Al2SnSe [I-42d, #122], at 4 GPa by evGW0@r2SCAN → calculated smallest direct gap 1.934 eV
monoclinic Ga2S3 [Cc], +3.38% shear strain between [001] and [010] by r2SCAN0 → calculated smallest direct gap 3.947 eV [experiment: unstrained Ga2S3 (Cc): band gap 3.2 eV]
InGa6P7 [I-4m2], +1% biaxial strain in the (110) plane by HSE06 → calculated smallest direct gap 2.226 eV, strain energy per atom 1.778 meV atom⁻¹, ⟨σ∥⟩ (tension positive) 1.302 GPa
FrMnSb [P4/nmm, #129] by LDA → calculated smallest direct gap 0.431 eV
ordered Sc0.75Al0.25N [P2/m, #10] by PBEsol (remark: doubtful: the gap is so narrow that the bands may be crossed or inverted) → calculated smallest direct gap 0.129 eV
C4H12I4N2 [P-1, #2], at 3 GPa by DD-r2SCANH → calculated smallest direct gap 3.341 eV
K3AlF6 [Fm-3m], -1% biaxial strain in the (001) plane by GW (G0W0@r2SCAN) → calculated smallest direct gap 10.66 eV
ordered Sc0.125Al0.75Ga0.125N [P3m1, #156] by HSE06 → calculated smallest direct gap 4.319 eV, orientationally averaged effective hole mass (harmonic average) 0.791 m₀, median optical transition energy E_med 9.732 eV
Rb2LaBiSe4 [P2/m], at 1 GPa by RS-DDH → calculated smallest direct gap 2.718 eV
Sr3MgO4 [Pm-3m, #221] by HSE06 → calculated smallest direct gap 3.470 eV
zinc diphosphide [Pna21, #33], at 10 GPa by PBEsol → calculated smallest direct gap 1.693 eV [experiment: ZnP2 (P43212) at ambient pressure: smallest direct gap 2.46 eV (at an unstated temperature)]
SrGaTaO5 [C2/c, #15] by r2SCAN → calculated smallest direct gap 4.160 eV